With DFT (PBEsol), we obtain for InGa2P2As (Imm2) (-1.2% uniaxial deformation along [100]) a V/N of 22 Å³/atom. Calculations on ScVGaAs (Pmn21) (at 16 gigapascals) with DFT (PBEsol) yield a V/N of 15 Å³/atom. Calculations on ScVO2F2 (C2/c) with PBE+U yield a V/N of 14 Å³/atom. Calculations on CsTiCl3 (P63/mmc) ((0001)-plane biaxial strain: -1.5%) with PET-OMat-S (machine-learned potential) yield a V/N of 28 Å³/atom. With r2SCAN meta-GGA, we obtain for K2NiF4-type Ca2GeO4 a V/N of 12 Å³/atom. Experimentally, Ca2GeO4 (Pnma) has a volume of 14.46 Å³/atom (295 K, diffraction). Calculations on cubic double perovskite Ba2BiTaO6 (-0.75% uniaxial deformation along [001]) with PET-MAD-S 1.6+D3(BJ) (machine-learned potential) yield a V/N of 16 Å³/atom. Calculations on PdCoGeSi (Pm) with DFT (PBE) yield a V/N of 14 Å³/atom. Calculations on NbW3S8 (Pmm2) (+1.2% biaxial strain in the (010) plane) with PBE+D3(BJ) yield a V/N of 18 Å³/atom. With DFT (PBE), we obtain for CsPbI3 (Pm-3m) (at 2 gigapascals) a V/N of 47 Å³/atom. Experimentally, CsPbI3 (Pnma) at ambient pressure has a volume of 44.51 Å³/atom (295 K, diffraction). Calculations on FePd (R-3m) ((0001)-plane biaxial strain: -2%) with MEAM (force field) yield a V/N of 13 Å³/atom. Calculations on TiSi3C4 (P3m1) with rev-vdW-DF2 yield a V/N of 11 Å³/atom. With DFT (PBE), we obtain for δ′-NbN (P63/mmc) a V/N of 11 Å³/atom. In experiments on it, the volume is 10.55 Å³/atom (diffraction). Calculations on KMo2AgC2 (P-6m2) with RPBE yield a V/N of 16 Å³/atom. Calculations on TaNbN2 (Pmm2) with DFT (PBEsol) yield a V/N of 11 Å³/atom. With DFT (PBE), we obtain for RbCd4As3 (R-3m) a V/N of 28 Å³/atom. Experiment gives it a volume of 26.70 Å³/atom (200 K, diffraction). With DFT (PBEsol), we obtain for Pt6TiSi2 (P-6) (-3% biaxial strain in the (0001) plane) a V/N of 15 Å³/atom. Calculations on CdF2 (P42/mnm) with DFT (PBE) yield a V/N of 16 Å³/atom. In experiments on CdF2 (Fm-3m), the volume is 13.03 Å³/atom (diffraction). With DFT (PBEsol), we obtain for berlinite (AlPO4) (P3121) a V/N of 13 Å³/atom. Measurements on it find a volume of 12.88 Å³/atom (298 K, diffraction). Calculations on Ga6As5Sb (Cm) with WC yield a V/N of 24 Å³/atom. With r2SCAN meta-GGA, we obtain for AuScF4 (R-3m) a V/N of 13 Å³/atom. With PET-MAD-S 1.6 (machine-learned potential), we obtain for Ga2Al2SiO8 (C2/m) ((001)-plane biaxial strain: +0.8%) a V/N of 10 Å³/atom. With r2SCAN+rVV10, we obtain for graphite (C) (P63/mmc) (+2% biaxial strain in the (0001) plane) a V/N of 9 Å³/atom. In the lab, unstrained C (P63/mmc) shows a volume of 8.82 Å³/atom (diffraction). With r2SCAN meta-GGA, we obtain for Al6PAs5 (Pm) ((001)-plane biaxial strain: -1.5%) a V/N of 22 Å³/atom. With DFT (PBE), we obtain for TiVSi2 (Pmmm) a V/N of 14 Å³/atom.